Simulation summary

With PBE+D3(BJ), we obtain for a 2D sheet of GaInSeTe (bilayer, 180° twist, Se above a hollow site) an interlayer binding energy Eb of the two sheets of 0.309 J m-2.
Calculations on Sn₂Mn₃V₃ in P6̄m2 with GGA-PBEsol yield an average volume per atom of 14.1 A^3/atom.
With PET-OMat-S (machine-learned potential), we obtain for SnInAg₂ in P2/c (superlattice period 4 + 4) an E_form of 0.02 eV/atom.
With LDA, we obtain for In₂CuAgSe₂S₂ in C2 (superlattice period 1 + 1) an E_form of -0.46 eV/atom.
Calculations on a sheet of Sb2Se2Te with SCAN (remark: doubtful: it includes the strain energy of another functional's geometry) yield an E_form of -0.14 eV/atom.
With r2SCAN+rVV10, we obtain for SiS2-type BeCl₂ a shear modulus (VRH average) of 8.66 GPa, a Young's modulus (Voigt–Reuss–Hill average) of 21.57 GPa and an isotropic Poisson ratio (VRH) of 0.244.
Calculations on a sheet of SnSTe with optB86b-vdW yield a density of states N(E) averaged over approximately EF ± 0.2 eV of 0.427 states/eV per atom.
Calculations on Tl₂TeCl₆ in Fm3̄m with r²SCAN yield an average volume per atom of 28.9 A^3/atom. In experiments on it, the volume is 28.68 Å³/atom (diffraction).
Calculations on W₂Ta₂GeSi₇ in Imm2 (superlattice period 1 + 1) with r²SCAN yield a density of states N(E) averaged over approximately EF ± 0.4 eV of 0.227 states/eV per atom.
Calculations on NaLiAl2S4 in P3m1 (1 + 1 superlattice) with GGA-PBEsol (remark: doubtful: the gap is so narrow that the bands may be inverted) yield a harmonic average of the effective mass of holes over crystal directions of 0.949 m_0.
With GGA-PBE, we obtain for SnSi₂ in Imma a density of states N(E) averaged over approximately EF ± 0.4 eV of 0.137 states/eV per atom.
Calculations on a 2D sheet of WS₂ (bilayer, parallel stacking, S over W) with PBE+D3(BJ) (remark: doubtful) yield an EA of 3.88 eV.
Calculations on Sn₂GeSiO₈ in Pm with GGA-PBEsol yield a lattice parameter along the a axis of 4.506 angstrom, a length of lattice vector b of 3.012 angstrom, a lattice constant c of 9.164 angstrom, a mass per unit volume of 6.224 g/cc, an average nearest-neighbor distance of 1.904 angstrom and a lattice angle β of the conventional cell of 90.45 degrees.
With r²SCAN, we obtain for MoN in P6₃/mmc a density of states N(E) averaged over approximately EF ± 0.4 eV of 0.372 states/eV per atom.
Calculations on IrCo in P3̄m1 (superlattice period 3 + 3) with GGA-PBE yield a calculated bandgap energy of 0.00 eV.
With PBE+D3(BJ), we obtain for TaSeS in R3m (superlattice period 4 + 4) a calculated bandgap energy of 0.00 eV. Experimentally, TaSeS (1T, P-3m1) has a band gap of 0 eV (a metal, no gap).